DFT (r2SCAN) run on SnTiBa2O6 in P4/mmm (remark: doubtful) finished: direction-averaged hole mass mh (harmonic mean) = 1.441 m_e
PET-OMat-S (machine-learned potential) run on Cr4ZrN5 in I4/mmm finished: V/N = 10 Å³/atom
DFT (PBEsol) run on SnCdO3 in C2/m, +2% biaxial strain in the (010) plane finished: lattice parameter a = 14.21 Å, unit-cell parameter b = 3.249 Å, unit-cell edge length c = 6.443 Å, ρ = 6.459 g/cm3, mean nearest-neighbor separation = 2.065 Å, shortest bond length from Sn to its first coordination sphere = 1.980 Å; vs measured: unstrained SnCdO3 (perovskite type, Pnma): density 7.615 g/cm³ (X-ray cell volume)
LAK run on GeInGa3Te7 in P3m1 (remark: doubtful: it includes the strain energy of another functional's geometry) finished: E_form = -0.1 eV atom⁻¹
r²SCAN+rVV10 run on ReWSTe3 in P3m1 finished: V/N = 24 Å³/atom
DFT (PBE) run on SnO2 in P3121, -0.5% biaxial strain in the (10-10) plane finished: V/N = 18 Å³/atom; vs measured: unstrained SnO2 (P42/mnm): volume 11.92 Å³/atom (diffraction)
HSE06@PBE run on GeSi2O6 in C222, +2.25% biaxial strain in the (001) plane finished: computed min. direct gap = 6.417 eV
MS2 run on W2CoGe3Si3 in I4mm (remark: doubtful: it includes the strain energy of another functional's geometry) finished: E_form = 0.0 eV atom⁻¹